Simulation summary

crystal, space group, case, theory, remark, result, measured
ZnZrO3, Pnma, -, r2SCAN-L, doubtful: it includes the strain energy of another functional's geometry, E_form -2.69 eV atom⁻¹, -
Ti3MoCuNi, I4/mmm, biaxially strained by +2% in the (110) plane, BEEF-vdW, -, mean atomic volume 15.1 Å^3/atom, -
IrRhPt10, I4/mmm, pressurized to 3 GPa, r²SCAN, -, mean atomic volume 14.9 Å^3/atom, -
wurtzite boron phosphide, -, +1% uniaxial deformation along [11-20], rSCAN, -, calculated bandgap energy 1.18 eV, "unstrained BP (zinc blende, F-43m): band gap 2.0 eV"
FeCo2PtN, P4/mmm, -, HSE, without LO-TO splitting, ω_max(Γ) 697 cm⁻¹, -
layered hexagonal MgMoN2, -, -, GGA-PBEsol, -, "lowest zone-center optical phonon frequency (negative if imaginary) 121.6 cm⁻¹; isotropic average of the lattice thermal conductivity tensor at room temperature 55.03 W/mK; κ_L (⊥ c, 300 K) 68.21 W/mK; lattice thermal conductivity in the c direction at room temperature 28.69 W/mK; κ_l,avg (300 K, no isotope scattering) 67.63 W/mK", -
LiSr2CuO4, P4/mmm, -, PET-OMat-S+D3(BJ) (machine-learned potential), -, bulk modulus K 99 GPa, -
In4PAsSb2, Pmm2, +0.5% biaxial strain in the (001) plane, GGA-PBEsol, without LO-TO splitting, ω_max(Γ) 277 cm⁻¹, -
BeMg4Se5, I-4, -, r²SCAN, -, lowest zone-center optical phonon frequency (negative if imaginary) 92.02 cm⁻¹; ε_∞ (isotropic average) 4.517; orientationally averaged refractive index in the long-wavelength limit 2.125; optical birefringence (extraordinary minus ordinary) 0.002, -
Hg2Zn3S3Te2, R3m, -, GGA-PBEsol, without LO-TO splitting, ω_max(Γ) 317 cm⁻¹, -
LiBaSF, P4/nmm, -, GGA-PBEsol, without LO-TO splitting, ω_max(Γ) 438 cm⁻¹, -
CaTi2Pt2, I4/mmm, -, HSEsol, -, D(E) averaged from about 0.2 eV below to about 0.2 eV above E_F 0.412 states/eV per atom, -
Mg3In2Se6, R3, -, r²SCAN, -, electron effective mass m* 0.21 m₀, -
periclase (magnesium oxide), -, -0.8% uniaxial deformation along [110], r²SCAN, -, mean atomic volume 9.2 Å^3/atom, "unstrained MgO (Fm-3m): volume 9.35 Å³/atom (300 K, diffraction)"
rhombohedral LaCuO3, -, "+2.4% strain along [11-20], no Poisson relaxation", r²SCAN, -, D(E) averaged from about 0.2 eV below to about 0.2 eV above E_F 0.261 states/eV per atom; ΔE vs. the undeformed cell 5.034 meV atom⁻¹; applied uniaxial stress (σ > 0 for tension) 5.789 GPa, -
RbKMg2Sb2, P4mm, -, GGA-PBEsol, -, bulk modulus K 24 GPa, -